First-principles data

compound  space group  case  theory  ΔE_f [eV atom⁻¹]  observed
L10 PdCd  -  -  PBE  -0.42  -
hexagonal HgCdO2  P6_3/mmc  -  r2SCAN+rVV10  -0.89  -
Ac2Rh5B4  Fmmm  -  r²SCAN  -0.69  -
tetragonal Ni6InPo2  I4mm  -  r²SCAN  0.03  -
cubic Zr2FeCo  Fm-3m  -  r²SCAN  -0.18  -
tetragonal SrRh4Ge4  I4/m  treated as non-magnetic  r²SCAN  -0.56  -
hexagonal Gd5Ni3  P6_3/mcm  -  r²SCAN  -0.17  -
Ba3AsN  P63/mmc  -  r2SCAN+rVV10  -1.07  -
tetragonal RuIr2Zn  I-4m2  -  r²SCAN  -0.02  -
cubic ZrCd3  Pm-3m  -  PBE  -0.11  -
hexagonal La2ThSi4  P6/mmm  -  r2SCAN+rVV10  -0.57  -
orthorhombic ThTe2 (thorium ditelluride)  Immm  -  r2SCAN+rVV10  -1.41  -
KScO2  R-3m  -  r²SCAN  -3.02  -
SmNbO4  C2/c  -  r²SCAN  -3.44  -
orthorhombic WIr2  Immm  -  r²SCAN  -0.24  -
LaLuAg2Pb2  P3m1  -  r²SCAN  -0.50  -
Lu3CoGa5  P-62m  -  r²SCAN  -0.64  -
orthorhombic AlOCl (aluminum oxychloride)  Pmmn  -  r²SCAN  -2.64  formation enthalpy = -794.8 kJ/mol (powder, 298 K, solution calorimetry)
monoclinic Cd4SiSe6  Cc  -  r2SCAN+rVV10  -0.68  -
SrSnN2  R-3m  -  r²SCAN  -0.41  -
monoclinic CsLiWO4 (cesium lithium tungstate)  Cc  -  r²SCAN  -2.42  -
monoclinic Ti2WB6  C2/m  -  r²SCAN  -0.82  -
tetragonal NaCuSe  P4/nmm  -  r²SCAN  -0.72  -
cubic Ca2RuPd  Fm-3m  -  r2SCAN+rVV10  0.02  -
B2 rhodium aluminide  Pm-3m  treated as non-magnetic  r²SCAN  -1.17  RhAl (Pm-3m): formation enthalpy = -212.7 kJ/mol, or -1.102 eV/atom (powder, direct synthesis calorimetry)
K3VO4  Pnma  -  r²SCAN  -2.37  -
AcTe  Pm-3m  -  PBE  -1.40  -
NaLi4H5  R-3m  -  r²SCAN  -0.40  -
tetragonal CaTm4Pd2Pb  I4/mcm  -  r²SCAN  -0.68  -
MgAl6SiC4O4  P3m1  -  r²SCAN  -1.49  -
cubic Mg3Zr  I-43m  -  r²SCAN  0.07  -
tetragonal MgNi4P2  P4_2/mnm  -  r²SCAN  -0.57  -